DFT results

Ba4YSn3O12 (Im-3m, #229) / HSE / maximum absolute local magnetic moment on O (atomic-sphere integration) 0.10 Bohr magnetons
TiCoZn2 (P2_1/m, #11) / r²SCAN / maximum ρλ over the transport axes 48.9 ×10⁻¹⁶ Ω m²
LiNb4O6 (Pmmm) / r²SCAN / imaginary part of the interband dielectric function at 0.5 eV 4.4 / imaginary part of the interband dielectric function at 0.75 eV 4.6 / imaginary part of the interband dielectric function at 1 eV 7.3 / imaginary part of the interband dielectric function at 1.25 eV 7.2 / imaginary part of the interband dielectric function at 1.5 eV 8.4 / imaginary part of the interband dielectric function at 2 eV 13
Na2La(CO3)(PO4) (P2_1/m, #11) / r²SCAN / magnitude of e²qQ/h at the La site 24.3 MHz / highest ν_NQR(La) 4.78 MHz / carbon electric field gradient (Vzz) 3.21 ×10²¹ V/m² / electric field gradient asymmetry η at the carbon nucleus 0.27 / phosphorus electric field gradient (Vzz) -1.64 ×10²¹ V/m² / electric field gradient asymmetry η at the phosphorus nucleus 0.73
GdCoGa2 (Cmmm, #65) / r²SCAN / shear modulus G 47.5 GPa / Young's modulus 122 GPa / Poisson's ratio ν 0.28 / density ρ 8.10 g/cm³ / modulus of hydrostatic compression 92.0 GPa / universal anisotropy index A^U 0.40
SrCa2AsN (P4/mmm, #123) / r2SCAN shifted to the HSE06 gap / refractive index in the long-wavelength limit 2.73 / electronic part of the relative permittivity (εel) 7.44 / refractive index at 589 nm 3.07 / optical birefringence (λ → ∞) 0.158 / Δn at 589 nm 0.063 / direct optical absorption onset E_onset at 1 μm⁻¹ 1.12 eV
Mn9Fe4O24 (Cm, #8) / r2SCAN+U / effective valence band density of states (300 K) 8.1e+19 per cm³ / energy separation to the next valence band of the same spin 0.07 eV / magnitude of the VBM offset between spin channels 0.52 eV
Mg3Ir4Si (I4/mmm, #139) / r²SCAN / CIELAB lightness L* 75 / a* -3 / b* value 1 / C* value in CIELAB color space 4
BaAg2GeS4 (I222, #23) / r²SCAN / average volume per atom 23.9 Å³ per atom; vs measured: BaAg2GeS4 (I-42m): volume = 23.36 Å³/atom (diffraction)
Ac5As2O10Cl (C2/m, #12) / HSE / theoretical band gap 4.69 eV
TbFeGe2 (P21/m) / r²SCAN / shear modulus G 42.9 GPa / Young's modulus 112 GPa / Poisson's ratio ν 0.30 / density ρ 8.18 g/cm³ / modulus of hydrostatic compression 94.3 GPa / universal anisotropy index A^U 0.31
Sr2MgZn (P4/mmm, #123) / r²SCAN / maximum ρλ over the transport axes 16.4 ×10⁻¹⁶ Ω m²
Sc4Ni3Pt (R-3m) / r²SCAN / maximum ρλ over the transport axes 8.74 ×10⁻¹⁶ Ω m²
CsGdZnTe3 (Cmcm, #63) / r2SCAN+rVV10 / cesium electric field gradient (Vzz) 3.23 ×10²¹ V/m² / electric field gradient asymmetry η at the cesium nucleus 0.46 / magnitude of e²qQ/h at the Cs site 0.268 MHz / highest ν_NQR(Cs) 0.056 MHz / gadolinium electric field gradient (Vzz) 5.21 ×10²¹ V/m² / electric field gradient asymmetry η at the gadolinium nucleus 0.22
Ag2Mn3V3O12 (C2/c, #15) / r2SCAN+U / second-order elastic constant C44 25.9 GPa / second-order elastic constant C55 35.3 GPa / second-order elastic constant C66 20.8 GPa / second-order elastic constant C15 15.6 GPa / second-order elastic constant C25 -12.0 GPa / second-order elastic constant C35 -5.4 GPa
LaIrGeO (P4/nmm, #129) / r²SCAN / La-5d N(EF) per eV per La atom 0.072 / La-4f N(EF) per eV per La atom 0.018 / Ir-5d N(EF) per eV per Ir atom 0.28 / Ge-4s N(EF) per eV per Ge atom 0.031 / Ge-4p N(EF) per eV per Ge atom 0.22 / O-2p N(EF) per eV per O atom 0.029